Simulation summary

According to r2SCAN, RbYHf2O6 in P21/c has a volume of 14.3 Å³ per atom. According to vdW-DF-cx, InSbSe3 in P321 has a volume of 27.1 Å³ per atom. As measured, B2NiTa (Pnma) has a volume of 9.58 Å³/atom (diffraction). At the r2SCAN level, B$_2$NiTa in I4$_1$/amd, No. 141 shows a volume of 9.4 Å³ per atom. According to r2SCAN, GeIr$_2$RuSiTi$_2$ in I2$_1$2$_1$2$_1$, No. 24 has a volume of 15.0 Å³ per atom. At the r2SCAN level, Ag$_3$AsHgO$_4$Te in P2$_1$2$_1$2$_1$, No. 19 shows a volume of 17.6 Å³ per atom. At the r2SCAN level, B$_2$O$_6$VZr in R$\bar{3}$, No. 148 shows a volume of 10.1 Å³ per atom. According to r2SCAN, Mo$_8$Nb$_{12}$Pd$_7$S$_{32}$Sc$_2$Se$_8$ in R3m, No. 160 has a volume of 18.7 Å³ per atom. According to r2SCAN, Ac$_2$AuRb$_3$S$_4$ in P2$_1$/m, No. 11 has a volume of 34.6 Å³ per atom. At the r2SCAN level, B$_{12}$Hg$_2$Ta$_3$Ti$_4$ in R$\bar{3}$m, No. 166 shows a volume of 10.3 Å³ per atom. According to r2SCAN, Ti12V2Mo2N15 in Immm has a volume of 9.7 Å³ per atom. At the r²SCAN+rVV10 level, copper aluminum ditelluride (CuAlTe$_2$) in I$\bar{4}$2d, No. 122 shows a volume of 27.1 Å³ per atom. According to r2SCAN, CsSc6Te8 in P-3 has a volume of 30.6 Å³ per atom. At the r2SCAN level, Ba$_2$GaO$_6$Ta in P$\bar{3}$m1, No. 164 shows a volume of 13.6 Å³ per atom. At the r²SCAN+rVV10 level, FGaO in Pnma, No. 62 shows a volume of 11.2 Å³ per atom. At the r2SCAN level, As$_2$Ni$_4$Sc in R$\bar{3}$m, No. 166 shows a volume of 13.4 Å³ per atom. According to r2SCAN, BeMgNaScSe$_5$Zn in P1, No. 1 has a volume of 21.4 Å³ per atom.